Calculated properties

According to rev-vdW-DF2, PtNiSi2 (space group P4mm) (+1% uniaxial strain along [100]) has an atomic volume of 13.4 Å^3/atom.
According to DFT (PBEsol), fcc Ir has an atomic volume of 14.1 Å^3/atom. Measurements on it find a volume of 14.15 Å³/atom (diffraction).
At the DFT-LDA level, NiAs-type TiSb shows an atomic volume of 20.8 Å^3/atom. Experimentally, TiSb (P63/mmc) has a volume of 22.91 Å³/atom (diffraction).
According to DFT (PBE), Nb5Mn4P4 (space group I4/m) has an atomic volume of 13.6 Å^3/atom.
At the revPBE+D3(BJ) level, Al (space group Fm-3m) (started as I4/mmm) shows an atomic volume of 15.5 Å^3/atom. Experiment gives it a volume of 16.41 Å³/atom (diffraction).
At the TPSS level, AlAsO4 (space group I-4) shows an atomic volume of 17.2 Å^3/atom. Measurements on AlAsO4 (P3121) find a volume of 13.66 Å³/atom (diffraction).
According to DFT (PBE), In3GaO6 (space group R3) has an atomic volume of 12.4 Å^3/atom.
At the DFT (PBEsol) level, Co5Pd3 (space group Pm) (+0.5% biaxial strain in the (100) plane) shows an atomic volume of 12.2 Å^3/atom.
At the SevenNet-0+D3(BJ) (machine-learned potential) level, LiBaGaF6 (space group P-31c) (-0.5% uniaxial strain along [0001]) shows an atomic volume of 14.9 Å^3/atom.
According to PET-OMat-S (machine-learned potential), LiScCoH5 (space group P4/nmm) (+3% biaxial strain in the (001) plane) has an atomic volume of 8.6 Å^3/atom.
At the DFT (PBE) level, MnCoPdNi (space group Pmmm) shows an atomic volume of 12.7 Å^3/atom.
According to DFT (PBEsol), AgIn (space group P-6m2) (-1% biaxial strain in the (11-20) plane) has an atomic volume of 19.8 Å^3/atom.
According to DFT (PBEsol), Ag2TaNbO6 (space group R3) (+1% biaxial strain in the (0001) plane) has an atomic volume of 12.1 Å^3/atom.
According to PW91, A-type Y2O3 has an atomic volume of 13.7 Å^3/atom. When Y2O3 (Ia-3) is measured, the volume is 14.87 Å³/atom (diffraction).
According to rSCAN, Ag (space group Im-3m) has an atomic volume of 17.4 Å^3/atom. Experiment gives Ag (Fm-3m) a volume of 17.06 Å³/atom (diffraction).
At the PBE+D3 level, K5RbS6 (space group Amm2) (-3% biaxial strain in the (100) plane) shows an atomic volume of 30.2 Å^3/atom.
At the DFT (PBE) level, Ga5P2As2Sb (space group R3m) (+3% biaxial strain in the (0001) plane) shows an atomic volume of 24.9 Å^3/atom.
According to DFT (PBE), rock-salt SnSe (space group Fm-3m) has an atomic volume of 27.7 Å^3/atom. Experiment gives it a volume of 27.27 Å³/atom (diffraction).
At the DFT-LDA level, InBi (space group Fm-3m) shows an atomic volume of 29.3 Å^3/atom. In the lab, InBi (P4/nmm) shows a volume of 29.88 Å³/atom (diffraction).
At the MACE-MPA-0+D3(BJ) (machine-learned potential) level, HfSiO4 (space group Cmmm) shows an atomic volume of 10.0 Å^3/atom. In the lab, HfSiO4 (I41/amd) shows a volume of 10.73 Å³/atom (diffraction).
At the DFT (PBE) level, MgZn4O5 (space group R3m) (+1.5% biaxial strain in the (0001) plane) shows an atomic volume of 12.6 Å^3/atom.
According to PET-OMat-S (machine-learned potential), Co3Ge2Se2 (space group R-3m) (-1.2% uniaxial strain along [0001]) has an atomic volume of 15.0 Å^3/atom.
At the DFT (PBEsol) level, Al2InGaO6 (space group R3) (-0.8% uniaxial strain along [11-20]) shows an atomic volume of 9.7 Å^3/atom.
At the PET-MAD-S 1.6 (machine-learned potential) level, Sn5Ge3Si2 (space group Cm) shows an atomic volume of 28.1 Å^3/atom.